Simulation summary

Compound	Symmetry	Theory	Result	observed
CoRhAl2	P4/mmm, No. 123	PET-OMat-S (machine-learned potential)	lowest optical phonon at the zone centre (negative if imaginary) 163.9 cm⁻¹	-
CdSb	Pbca, No. 61	GGA-PBE	volume 30.3 Å³ per atom	volume = 28.46 Å³/atom (diffraction)